Task: estimate the WC result for hexagonal Sc5Pb3 in P6_3/mcm.
Answer: calculated bandgap energy 0.00 eV

Task: estimate the HSE06 result for MoNi7 in P-6m2 (+1% biaxial strain in the (0001) plane).
Answer: cell volume per atom 11.1 A^3/atom

Task: estimate the LDA result for A15 V3Ge (+1.5% uniaxial deformation along [110]).
Answer: near-Fermi-level density of states (DOS, window half-width ≈ 0.2 eV) 1.558 states/eV per atom

Q: What does HSE06 give for CaLaMg4Cu4 in P-1?
A: The formation energy is -0.13 eV atom⁻¹.

Task: estimate the rigid-ion Morse (force field) result for Ba5SrTi4O14 in Amm2 (+1% uniaxial strain along [001], other dimensions held).
Answer: E_strain 0.836 meV atom⁻¹ and applied uniaxial stress (σ > 0 for tension) 1.854 GPa

Task: estimate the SCAN result for rhombohedral KTlPb2Br6 in R3.
Answer: hole effective mass (harmonic mean over directions) 0.408 m_e

When unstrained MoTe2 (P63/mmc) is measured, the band gap is 1.0 eV (single crystal, resistivity versus temperature).
Q: What does rVV10 give for 2H-MoTe2 in P63/mmc (+2.25% shear strain between [1-100] and [0001])?
A: The calculated bandgap energy is 0.68 eV.

When USb (rock-salt, Fm-3m) is measured, the ordered moment is 2.82 μB (for U, neutron scattering).
Task: estimate the PBEsol result for USb in Pm-3m.
Answer: C12 75.62 GPa, C44 32.95 GPa, maximum site-projected spin moment 2.329 μB, ν_H 0.353, longitudinal sound velocity v_l (polycrystalline) 3.332 km s⁻¹ and aggregate shear-wave velocity V_S 1.588 km s⁻¹

Task: estimate the r2SCAN result for orthorhombic Sr3SiO in Pnma (biaxially strained by +2.4% in the (001) plane, cell otherwise fixed).
Answer: electron effective mass m* 0.22 m_e

Task: estimate the SCAN result for monoclinic Sc2TaNbO8 in P2 (remark: doubtful).
Answer: hole effective mass (harmonic mean over directions) 2.545 m_e

Q: What does HSE06 give for orthorhombic Nb3W in Immm?
A: The cell volume per atom is 17.3 A^3/atom.

Task: estimate the r2SCAN result for rhombohedral Zr2IrNi3 in R-3m.
Answer: near-Fermi-level density of states (DOS, window half-width ≈ 0.2 eV) 0.811 states/eV per atom

In experiments on FePt (P4/mmm), the ordered moment is 2.8 μB (for Fe, by neutron diffraction, on a bulk sample).
Q: What does PBEsol give for L10 iron platinum?
A: The C12 is 87.32 GPa, the C13 is 176.0 GPa, the C33 is 344.4 GPa, the C44 is 129.9 GPa, the maximum site-projected spin moment is 2.851 μB and the ν_H is 0.297.

Task: estimate the HSE06 result for Hg3Zn5S5Se3 in P3m1 (-1% biaxial strain in the (0001) plane).
Answer: calculated minimum direct band gap 0.633 eV

Task: estimate the r2SCAN result for tetragonal Cs2MnF5 in P4/mmm (ε_biax = +1.5% in the (001) plane) (remark: not the ground state).
Answer: maximum site-projected spin moment 3.305 μB

Q: What does HSE03 give for Hf3V2In3 in Immm?
A: The cell volume per atom is 19.5 A^3/atom.

As measured, Ni3Al (Pm-3m) has a Debye temperature of 438 K (from elastic constants, Leibfried method).
Q: What does HSE06 give for orthorhombic trinickel aluminide (Ni3Al) in Cmmm?
A: The aggregate shear-wave velocity V_S is 3.068 km s⁻¹ and the Debye characteristic temperature from elastic data is 460.5 K.

Task: estimate the PBEsol result for trigonal Al3PAsSb in P3m1.
Answer: incompressibility 68 GPa

Q: What does SCAN+rVV10 give for trigonal TlMgSbBr6 in P-31m (remark: doubtful: it relaxed to a cell whose proportions differ from the given one's by over 8%)?
A: The formation energy is -1.18 eV atom⁻¹.

Task: estimate the r2SCAN result for trigonal CaMgPd2Si2 in P-3m1.
Answer: near-Fermi-level density of states (DOS, window half-width ≈ 0.2 eV) 0.390 states/eV per atom

Q: What does r2SCAN give for trigonal Ir2Pt in P-3m1?
A: The cell volume per atom is 14.6 A^3/atom.

Q: What does PBEsol give for Pd5Mn2Sb in I4/mmm (remark: not the ground state)?
A: The cell volume per atom is 15.1 A^3/atom.

Q: What does PBEsol give for CaC4O4 in I41/amd?
A: The cell volume per atom is 13.5 A^3/atom.

Task: estimate the PBEsol result for monoclinic Zr4NiPt3Ge4 in Pm.
Answer: cell volume per atom 16.4 A^3/atom